PBEsol predicts that monoclinic AlScO3 [Cm, #8] has an elastic Debye temperature of 675.6 K.
revTPSS predicts that tetragonal ordered BaZr0.5Ti0.5O3 [P4/mmm, #123] (remark: doubtful: it includes the strain energy of another functional's geometry) has a formation energy of -3.22 eV per atom.
PBE gives rhombohedral ordered Ga0.5Al1.5O3 [R3, #146] (+2.4% isotropic strain within the (0001) plane) a lattice constant a of 4.989 Å, a lattice constant c of 13.08 Å, a density of 4.357 g/cm³, a mean distance to the nearest neighbour of 1.915 Å, a shortest distance from Al to its first shell of neighbours of 1.907 Å and a longest distance from Al to its first shell of neighbours of 2.024 Å.
PBE+D3(BJ) gives cubic HgO2 [Pa-3, #205] a lowest optical phonon at the zone centre (negative if imaginary) of 40.60 cm⁻¹.
PBE+D3(BJ) gives monoclinic AgAsBr4 [C2/m, #12] (remark: without LO-TO splitting) a highest zone-center phonon of 215 cm⁻¹.
PBEsol predicts that cubic ScN [F-43m, #216] (at the lattice parameters of InN) (remark: without LO-TO splitting) has a highest zone-center phonon of 430 cm⁻¹. Measurements on ScN (Fm-3m) find a highest zone-centre phonon of 340.7 cm⁻¹ (film, spectroscopic ellipsometry).
PBE gives rhombohedral AlCuAg [R3m, #160] a volume of 15.2 Å³ per atom.
PBEsol gives a two-dimensional crystal of BiLiCl4 an ionization energy of 7.40 eV.